First-principles data

[HSE06@PBE] Ga3P2As (space group P3m1): theoretical band-gap energy = 2.04 eV
[GFN1-xTB (tight binding)] C1 Ge2 Si4 Sn1 (space group P3m1), P3m1 order with 8% unlike pairs: atomic volume = 20.6 Å³/atom
[LDA] ordered NbW0.5Mo0.5 (space group P2/m): polycrystalline transverse sound velocity = 2.713 km s⁻¹, Debye temperature derived from elastic moduli = 360.3 K
[PBEsol] lithium zinc niobate (space group P4_122): effective mass of electrons = 0.87 m₀
[PBEsol] rutile zinc fluoride (space group P4_2/mnm), -3% uniaxial strain along [001]: effective mass of electrons = 0.43 m₀
[PET-OMat-S (machine-learned potential)] Co1 Cu2 Sn1 (space group Pmmn): bulk modulus B0 = 130 GPa
[PBE] Cd4SSeTe2 (space group Pm), at 0.5 GPa: lattice parameter a = 7.292 Å, unit cell dimension b = 4.451 Å, c-axis length = 7.710 Å, mass density = 5.414 g/cm3, mean distance to the closest neighbouring atom = 2.658 Å
[RPBE] Heusler MnCo2Ge: electronic density of states near the Fermi level (within about 0.2 eV) = 0.349 states/eV per atom, average band velocity magnitude at EF = 4.800 10⁵ m/s, near-EF spin polarization = 93.75 %, maximum spin magnetic moment on a single atom = 3.018 μB [experiment: ordered moment = 3.61 μB (for Mn, spin moment, neutron scattering)]
[PBE] MnZn3 (space group P4/mmm): atomic volume = 13.8 Å³/atom [experiment: MnZn3 (Pm-3m): volume = 14.38 Å³/atom (diffraction)]
[PBEsol] wolframite nickel tungstate, +0.75% uniaxial strain along [001] (remark: doubtful): direction-averaged hole mass mh (harmonic mean) = 1.641 m₀
[PBEsol] Al4PAs2Sb (space group R3m): lattice parameter a = 4.062 Å, c-axis length = 39.92 Å, mass density = 3.585 g/cm3, mean distance to the closest neighbouring atom = 2.453 Å, minimum first-shell distance around Sb = 2.577 Å, first-shell Sb bond distance (max.) = 2.652 Å
[PBE+D3(BJ)] Ca1 P1 Te3 (space group R-3): mass density = 4.773 g/cm3, mean distance to the closest neighbouring atom = 2.562 Å, lattice parameter a = 7.248 Å, c-axis length = 20.83 Å, P-site bond length averaged over the 3 nearest neighbours = 2.397 Å
[PBEsol] ordered Mg0.5Zn0.5Se0.25Te0.75 (space group Pm), +1% biaxial strain in the (001) plane: first-shell Se bond distance (max.) = 2.606 Å, ε⊥ (normal to the (001) plane) = -0.697 %
[PBEsol] layered perovskite KLaTiO4, +2% biaxial strain in the (001) plane: theoretical smallest direct gap = 2.484 eV [experiment: unstrained KLaTiO4 (P4/nmm): band gap = 4.09 eV (powder)]
[r2SCAN] ErVC2 (space group R-3m): total DOS at the Fermi energy = 0.227 states/eV per atom, average band velocity magnitude at EF = 4.453 10⁵ m/s, near-EF spin polarization = -8.72 %, maximum spin magnetic moment on a single atom = 2.973 μB
[r2SCAN+D3(BJ)-ATM] KBSi2O6 (space group P212121), at 4.5 GPa: effective mass of electrons = 0.52 m₀